DFT results

Crystal  Space group  Case  observed  Method  Remark  Result
ZnGeAl  P4mm  -  -  PBEsol  -  energy of formation 0.2 eV per atom
HgBe$_{2}$STe$_{2}$  P3m1  -  -  PET-OMat-S (machine-learned potential)  -  shear modulus (Hill average) 16.28 GPa; Young's modulus (Hill average) 43.94 GPa; elastic constant C11 56.48 GPa; elastic constant C12 36.69 GPa; elastic constant C13 38.76 GPa; elastic constant C33 122.7 GPa
beta-sodium disulfide  -  -0.5% uniaxial strain along [0001]  -  PBE  doubtful  static permittivity 8
Pb$_{3}$Ge$_{2}$Si  P3m1  at 1.5 GPa  -  PBE  -  volume 31 Å³ per atom
MgZn$_{3}$O$_{4}$  Pm  +2.25% shear strain between [001] and [100]  MgZn3O4 (alloy, P63mc): band gap 3.83 eV (film, optical absorption)  GW (G0W0 from PBE)  -  theoretical band gap 2.8 eV
Ge$_{7}$Si$_{3}$  R3m  +3% uniaxial strain along [0001]  -  PBE  -  lattice constant a 3.996 Å; lattice constant c 50.56 Å; density 4.223 g/cm³; mean distance to the nearest neighbour 2.454 Å; shortest distance from Ge to its first shell of neighbours 2.454 Å; longest distance from Ge to its first shell of neighbours 2.549 Å
La$_{5}$YO$_{9}$  R3  -  -  PBEsol  -  energy of formation -3.5 eV per atom
Ge$_{2}$Sc$_{2}$STe$_{4}$  Cm  -  -  PBE  -  mean distance from the Sc site to its 6 nearest neighbours 2.901 Å
TaMo$_{3}$S$_{5}$Te$_{3}$  Pm  -3.6% biaxial strain in the (001) plane, other dimensions held  -  optB88-vdW  -  density of states within about 0.4 eV of the Fermi level 0.274 states/eV per atom
MgCdZn$_{2}$O$_{4}$  P3m1  -1% uniaxial strain along [11-20]  -  PET-OMAD-S (machine-learned potential)  -  volume 13 Å³ per atom
tetragonal perovskite lead titanate  -  +1.6% uniaxial strain along [001], other dimensions held  unstrained PbTiO3 (P4mm): static permittivity 190 (ceramic, bulk)  PBE  -  static permittivity 31
Mg$_{4}$CuGaO$_{6}$  P2/m  at 2 GPa  -  HSE06  -  theoretical smallest direct gap 2.302 eV
GaAl$_{3}$O$_{6}$  R3  -2.4% biaxial strain in the (0001) plane  -  SevenNet-l3i5 (machine-learned potential)  -  energy relative to the unstrained cell 17.37 meV/atom; mean in-plane stress, positive in tension -13.24 GPa
ZrSi$_{2}$O$_{6}$  C222  +3% biaxial strain in the (001) plane  -  PBE0@PBE  -  theoretical smallest direct gap 7.658 eV
2H-silicon carbide  P6$_{3}$mc  -  -  WC  -  lowest optical phonon at the zone centre (negative if imaginary) 253.9 cm⁻¹
Bi3SbTe6  R3m  -1% biaxial strain in the (0001) plane  -  GFN1-xTB (tight binding)  -  volume 30 Å³ per atom